Within r2SCAN+rVV10, Mn3MgTe4 [Pmma] is found to have a maximum altermagnetic splitting ΔE_max of 0.30 eV, an average altermagnetic (AM) splitting of opposite-spin bands of 0.042 eV and an energy by which the lowest altermagnetic ordering is favored over its best non-AM competitor of -0.2 meV per magnetic atom. LiLuS2 [I41/amd] was studied in DFT-r2SCAN, where its electronic contribution to the dielectric constant from r2SCAN equals 5.67. Within DFT-r2SCAN, Lu3B2C3 [Cmcm] is found to have an atomic volume of 12.7 A^3/atom. ThCs2I6 [Fm-3m] was studied in r2SCAN+rVV10, where its atomic volume equals 47.3 A^3/atom. Within DFT-r2SCAN, AlMnIr2 [R-3m] is found to have a largest site-resolved magnetic moment of 3.74 μB, a μ0M of 0.00 T, an absolute value of the spin polarization at EF of 0.0 % and a ferromagnetic stabilization energy relative to the lowest competing magnetic order of -71 meV per magnetic atom. Within DFT-r2SCAN, ScTlO2 [R-3m] is found to have an E_f of -2.55 eV/atom. ytterbium(II) chloride [P42/mnm] was studied in DFT-r2SCAN, where its atomic volume equals 28.4 A^3/atom. Measurements on YbCl2 (Pbca) find a volume of 25.61 Å³/atom (diffraction). NiZrHf [Pnma] was studied in DFT-r2SCAN, where its computed bandgap energy equals 0.00 eV. AgTlS [Pnma] was studied in DFT-r2SCAN, where its total magnetic moment per atom equals 0.00 μ_B/atom. Within r2SCAN+rVV10, AgBaO2Br [Fmmm] is found to have a D_calc of 5.74 g/cm³ and a cohesion energy of 4.03 eV/atom. NaB2F7 [P21] was studied in DFT-r2SCAN, where its total magnetic moment per atom equals 0.00 μ_B/atom. ScBeGe [P63/mmc] was studied in DFT-r2SCAN, where its atomic volume equals 15.6 A^3/atom. Within r2SCAN+U, TiVO3 [R-3] is found to have a D_calc of 4.65 g/cm³ and an E_compound − E_competing phases of -30 meV/atom. Within DFT-r2SCAN, BeYKF6 [P21/m] is found to have a computed direct gap Eg^dir of 8.53 eV. Within DFT-PBE, NiCoFe2 [Fm-3m] is found to have an E_f of 0.02 eV/atom. Cu2Mn2GeTe4 [Fmm2] was studied in DFT-r2SCAN, where its D_calc equals 5.52 g/cm³, its E_compound − E_competing phases equals 131 meV/atom and its cohesion energy equals 3.21 eV/atom. Within DFT-r2SCAN, Co2ScYGe4 [Amm2] (no spin) is found to have a D_calc of 6.65 g/cm³, a cohesion energy of 4.66 eV/atom and a DOS at EF of 0.429 per eV per atom. Within r2SCAN+U, FeNiNa2O4 [C2/m] (remark: the magnetic order is undecided) is found to have a total magnetic moment per atom of 0.75 μ_B/atom. Cs2SiTe3 [C2/m] was studied in DFT-r2SCAN, where its E_f equals -0.86 eV/atom. UCrO6 [P42/m] was studied in r2SCAN+U, where its D_calc equals 4.65 g/cm³. Within DFT-r2SCAN, Al2SiS [Pna21] is found to have a D_calc of 2.19 g/cm³ and a cohesion energy of 4.14 eV/atom. Within DFT-PBE, Sc3CBi [Pm-3m] is found to have an E_f of -0.67 eV/atom. NiMnLiGe [F-43m] was studied in DFT-r2SCAN, where its D_calc equals 6.53 g/cm³, its cohesion energy equals 3.68 eV/atom and its DOS at EF equals 0.17 per eV per atom. CoVB8 [P21/c] was studied in DFT-PBE, where its D_calc equals 4.34 g/cm³, its E_compound − E_competing phases equals 126 meV/atom, its cohesion energy equals 6.22 eV/atom and its DOS at EF equals 0.37 per eV per atom.